First-principles data

GLLB-SC gives CdZnSe2 in P3m1 a computed band gap of 1.43 eV. As measured, CdZnSe2 (alloy, F-43m) has a band gap of 2.1 eV (experimental value quoted from Adachi's 2009 compilation). HSE06@PBE predicts that WMoTe$_{4}$ in P$\bar{6}$m2 has a computed band gap of 1.12 eV.